Calculated properties

| Compound | Symmetry | Method | Atomic volume [Å^3/atom] | measured |
|---|---|---|---|---|
| C8H9N3O | P-1, triclinic | r²SCAN+rVV10 | 9.0 | volume = 9.58 Å³/atom (200 K, diffraction) |